Computed values

HgZnSe2 (No. 186) by Stillinger-Weber (force field) → volume per atom 25.3 A^3/atom
PbGeSiO6 (No. 3) by DFT-PBE → volume per atom 18.2 A^3/atom
HgZnSeTe (No. 160), biaxially strained by -3% in the (10-10) plane by r2SCAN+rVV10 → volume per atom 27.7 A^3/atom
HFeSe2 (Pnnm) by PET-OMat-S (machine-learned potential) → volume per atom 14.1 A^3/atom
In3GaS4 (I422), at 0.5 GPa by DFT-PBE → volume per atom 24.7 A^3/atom
Sn4S2TeSe (No. 6), at 6 GPa by DFT (LDA) → volume per atom 23.0 A^3/atom
TaNbS5 (No. 74) by DFT-PBE → volume per atom 24.9 A^3/atom
WMo7 (No. 10) by DFT (LDA) → volume per atom 15.2 A^3/atom
Au2Pb (No. 227), biaxially strained by +1.6% in the (001) plane by DFT-r2SCAN (remark: doubtful: the k-mesh, or the interpolation on it, may be too coarse) → volume per atom 22.0 A^3/atom; vs measured: unstrained Au2Pb (Fd-3m): volume = 20.75 Å³/atom (diffraction)
SrPbHfTiO6 (No. 47), biaxially strained by -3% in the (001) plane by PET-OMAD-S+D3(BJ) (machine-learned potential) → volume per atom 12.1 A^3/atom
NaAg2PS4 (No. 121) by SevenNet-l3i5 (machine-learned potential) → volume per atom 23.0 A^3/atom
Pb3ZrNb2O9 (P4/mmm), -2% biaxial strain in the (001) plane by DFT-PBEsol → volume per atom 13.2 A^3/atom
LiAsO3 (No. 160) by r2SCAN+D3(BJ) → volume per atom 14.3 A^3/atom; vs measured: LiAsO3 (R-3): volume = 9.48 Å³/atom (diffraction)
InGa3P4 (P-4m2) by SCAN → volume per atom 21.5 A^3/atom
Li2NbBiO6 (No. 148) by SevenNet-0 (machine-learned potential) → volume per atom 11.8 A^3/atom
laurite (RuS2) by MACE-MPA-0 (machine-learned potential) → volume per atom 15.3 A^3/atom; vs measured: volume = 14.72 Å³/atom (diffraction)